| Formula | Symmetry | System | Theory | Remark | Result | experiment |
|---|---|---|---|---|---|---|
| WAl5 | R32, rhombohedral | - | r2SCAN meta-GGA | - | mean density of states in a window of roughly ±0.2 eV centred on E_F 0.250 states/eV per atom | - |
| CaCd2ZnSe4 | R3m, rhombohedral | - | PET-MAD-S 1.6 (machine-learned potential) | - | V/N 28.8 Å3/atom | - |
| CuNiGaAl | P4mm, tetragonal | - | DFT (PBEsol) | - | electrical resistivity at 300 K 8.3 uOhm cm | - |
| ZnCdP4 | Pc, monoclinic | [010]–[001] shear strain: +3% | vdW-DF-cx | - | calculated energy gap 1.36 eV | - |
| Ba5Mg | P4/mmm, tetragonal | - | r2SCAN meta-GGA | - | calculated energy gap 0.00 eV | - |
| BaPtSbGe2 | Fmm2 | - | DFT (PBEsol) | - | mean density of states in a window of roughly ±0.4 eV centred on E_F 0.270 states/eV per atom; ω_max(Γ) of the simulation cell 232.0 cm^-1 | - |
| LaIrAsO | P4/nmm, tetragonal | - | HSE06 hybrid DFT | - | calculated energy gap 0.00 eV | - |
| 2H-SiC | P63mc | +2.4% biaxial strain in the (11-20) plane | Tersoff (force field) | - | E_strain 19.11 meV atom⁻¹; direction-averaged in-plane stress σ_ip (positive for tension) 12.62 GPa | - |
| Ca2CdO3 | Immm, orthorhombic | - | SCAN+rVV10 | doubtful | direction-averaged hole mass m_h (harmonic mean) 1.145 m₀ | - |
| In3Al4SbAs6 | Cm, monoclinic | - | N12 | - | electron effective mass 0.06 m₀ | - |
| HfTa2Pt2S10 | C2/m, monoclinic | +1.5% biaxial (100) strain at constant perpendicular cell length | r2SCAN meta-GGA | - | mean density of states in a window of roughly ±0.4 eV centred on E_F 0.314 states/eV per atom | - |
| ScAlCO | P63mc, hexagonal | - | r2SCAN meta-GGA | - | a-axis length 3.248 angstrom; c 10.19 angstrom; mass density 3.565 g cm⁻³; mean nearest-neighbour distance 1.949 angstrom | - |
| SrPdCu2 | R-3m, rhombohedral | - | DFT (PBEsol) | - | V/N 20.0 Å3/atom | - |
| ZrNb2Se4Te2 | P3m1 | - | rVV10 | - | lowest zone-center optical phonon frequency (negative if imaginary) 21.68 cm^-1 | - |
| CaO | P63/mmc | - | rigid-ion Morse (force field) | - | V/N 16.8 Å3/atom | CaO (Fm-3m): volume 13.91 Å³/atom (diffraction) |
| AgGaCl3Br | P1 | - | r2SCAN+D3(BJ) | - | electron effective mass 0.52 m₀ | - |